Computed values

r²SCAN predicts that HfPd2Mn intermetallic (#139) has an atomic volume of 16.2 Å³ per atom.

MACE-MPA-0 (machine-learned potential) predicts that Rb2PdSe2 (Immm) has an atomic volume of 30.6 Å³ per atom.

PET-OMat-S+D3(BJ) (machine-learned potential) gives InGaPAs (#25) (-2.4% uniaxial strain along [001]) an atomic volume of 24.0 Å³ per atom.

LAK gives CsRbSr2Bi2 intermetallic (#99) an atomic volume of 51.0 Å³ per atom.

vdW-DF-cx gives lanthanum tantalum oxide (LaTaO4) (#141) an atomic volume of 16.5 Å³ per atom. As measured, LaTaO4 (Cmc21) has a volume of 13.72 Å³/atom (diffraction).

HSE06 gives Zn4STe3 (P3m1) an atomic volume of 26.7 Å³ per atom.

PET-MAD-S 1.6 (machine-learned potential) gives Nb2AlC (R-3m) (+1.5% biaxial strain in the (0001) plane) an atomic volume of 14.8 Å³ per atom.

HSE06 predicts that lithium silver hafnium selenide (LiAg3HfSe4) (#215) has an atomic volume of 26.8 Å³ per atom.

MACE-MPA-0 (machine-learned potential) gives Hf5Ru3 intermetallic (#123) an atomic volume of 18.2 Å³ per atom.

PBEsol predicts that barium calcium tungsten oxide (Ba2CaWO6) (#12) (+1% uniaxial strain along [001]) has an atomic volume of 14.6 Å³ per atom. As measured, unstrained Ba2CaWO6 (I4/m) has a volume of 14.81 Å³/atom (diffraction).

r²SCAN predicts that RbAgNa2SeS (Imm2) has an atomic volume of 26.2 Å³ per atom.

PET-MAD-S 1.6 (machine-learned potential) gives yttrium indium telluride (YInTe2) (#38) an atomic volume of 29.3 Å³ per atom.